First-principles data

Q: What does RPBE give for SrMnCoAs2 (space group I-4m2, #119) (remark: doubtful)?
A: The net magnetic moment μ is 0.26 μB/atom.

Q: What does PBE+U give for Y2Mn2O7 (space group Fd-3m, #227) (FM ordering)?
A: The net magnetic moment μ is 0.55 μB/atom.
As measured, Y2Mn2O7 (Fd-3m) has a saturation moment per atom of 0.4818 μB (powder, 5 K, magnetization versus field).